Simulation summary

- Mg2Be2Se3Te (space group R3m, no. 160), -2% uniaxial strain parallel to [1-100]: LDA E_strain 1.947 meV per atom, uniaxial stress σ (positive in tension) -1.389 GPa
- Cd3PbSe2S2 (space group C2, no. 5): r²SCAN static dielectric constant ε_0 11.1
- Bi2HgCdAs2 (space group Pm, no. 6): PBEsol V/N 25.9 Å^3/atom
- In5AlP4Sb2 (space group P3m1): PBE0 (remark: doubtful: the run may have ended in a false, metastable or unconverged electronic or spin state) calculated smallest direct gap 0.397 eV
- Bi2CaS4 (space group R-3m, no. 166): LDA m_h* (harmonic average over directions) 0.374 m_0, G_Hill 30.43 GPa, Hill Young's modulus E_H 75.51 GPa, single-crystal elastic constant C11 107.7 GPa, single-crystal elastic constant C12 31.49 GPa
- NbCo2Cu (space group Fm-3m): r²SCAN DOS within ~0.2 eV of E_F 0.340 states/eV per atom, mean carrier speed at the Fermi energy 3.370 10⁵ m/s
- K2GeBr4 (space group C2/m, no. 12), -0.5% biaxial strain parallel to (001): r2SCAN+D3(BJ) calculated smallest direct gap 2.876 eV
- Li2ClBr (space group P-4m2, no. 115): PBEsol V/N 22.2 Å^3/atom
- InSc2F7 (space group Cmmm, no. 65): LDA (remark: doubtful: it includes the strain energy of another functional's geometry) formation enthalpy -3.69 eV/atom
- Ba3SrNb2O9 (space group P-3m1), -2.4% biaxial strain in the (0001) plane: r²SCAN E_strain 11.74 meV per atom, average of the two in-plane principal stresses (tension taken as positive) -5.118 GPa
- NbPO5 (space group P4/nmm, no. 129), lattice fixed to that of NbAsO5: PBEsol calculated smallest direct gap 3.284 eV
- Sr4SbBiO (space group I4mm, no. 107): PBEsol+D3 formation enthalpy -1.75 eV/atom
- ilmenite-type SnZnO3 (space group R-3, no. 148), +1.2% uniaxial strain parallel to [0001]: HSE06 unit-cell parameter a 5.281 Å, c lattice constant 14.29 Å, density 6.702 g/cm^3, nearest-neighbor distance averaged over all atoms 2.035 Å, smallest first-neighbour distance of oxygen 2.034 Å, longest center-to-vertex distance in the O coordination polyhedron 2.321 Å [measured: unstrained SnZnO3 (R-3): a = 5.284, c = 14.091 Å (powder, X-ray diffraction)]
- AlZn2Ti3 (space group Cmmm, no. 65): PBEsol formation enthalpy -0.28 eV/atom
- A15 Mo3Sn (space group Pm-3n), +1.6% biaxial strain in the (110) plane: r2SCAN+SOC DOS within ~0.2 eV of E_F 0.577 states/eV per atom, E_strain 10.19 meV per atom, average of the two in-plane principal stresses (tension taken as positive) 6.023 GPa
- SnTi3N2 (space group P63/mmc, no. 194): PET-MAD-S 1.6 (machine-learned potential) G_Hill 95.95 GPa, Hill Young's modulus E_H 240.4 GPa, single-crystal elastic constant C11 280.6 GPa, single-crystal elastic constant C12 88.44 GPa, single-crystal elastic constant C13 109.4 GPa, single-crystal elastic constant C33 283.5 GPa
- TiHfO4 (space group P2/c, no. 13): HSE06 calculated E_gap 4.45 eV [measured: TiHfO4 (orthorhombic, Pbcn): optical gap = 3.42 eV (film, annealed, indirect allowed transition, XPS Hf:Ti 0.38:0.62, optical absorption)]
- GdTaO4 (space group P2/c): rev-vdW-DF2+U magnetic moment 1.17 Bohr magnetons per atom [measured: GdTaO4 (C2/c): saturation moment per atom = 1.147 μB (powder, saturating magnetisation at 2 K and 9 T)]
- SrNiBr6 (space group R-3m): PBEsol formation enthalpy -1.05 eV/atom
- antiperovskite InLa3N (space group Pm-3m, no. 221): rMS-RPBEl (remark: doubtful: it includes the strain energy of another functional's geometry) formation enthalpy -0.87 eV/atom
- Mo2WS2Se4 (space group Cm, no. 8), -1.2% uniaxial strain parallel to [010]: optB88-vdW E_strain 1.633 meV per atom, uniaxial stress σ (positive in tension) -2.168 GPa
- MgCaSrAsP (space group Cmc21, no. 36): PBEsol formation enthalpy -1.09 eV/atom
- GaB2N2P (space group I-4m2, no. 119), ε_biax = -1.5% in the (110) plane, all other strains zero: r²SCAN nearest-neighbor distance averaged over all atoms 1.764 Å, smallest first-neighbour distance of boron 1.697 Å, longest center-to-vertex distance in the B coordination polyhedron 1.889 Å
- CuMo3 (space group P2/m, no. 10): MS-PBEl V/N 14.8 Å^3/atom
- TiHfAu (space group P-3m1): HSE06 calculated E_gap 0.00 eV
- Ga2Sc6C (space group Fm-3m, no. 225): LDA formation enthalpy -0.58 eV/atom
- Cr2N (space group P63/mmc): HSE06 calculated E_gap 0.00 eV [measured: Cr2N (P-31m): band gap = 0 eV (metallic, no gap)]
- AlIn4As3Sb2 (space group R3m, no. 160), +1.5% biaxial strain parallel to (0001): PBEsol (remark: without LO-TO splitting) maximum zone-center phonon frequency (no LO-TO splitting) 302 cm-1
- AlInCuLiTe4 (space group I-4, no. 82): HSE06 V/N 30.1 Å^3/atom
- Pt2PdCoN (space group P4/mmm, no. 123): PBEsol+DMFT calculated E_gap 0.00 eV
- ZnAlSbS (space group R3m): PET-OMAD-S (machine-learned potential) G_Hill 27.22 GPa, Hill Young's modulus E_H 70.11 GPa, single-crystal elastic constant C11 91.92 GPa, single-crystal elastic constant C12 35.41 GPa, single-crystal elastic constant C13 32.51 GPa, single-crystal elastic constant C33 112.0 GPa
- Mo2CuRh (space group I4/mmm): LDA DOS within ~0.2 eV of E_F 1.108 states/eV per atom, mean carrier speed at the Fermi energy 3.389 10⁵ m/s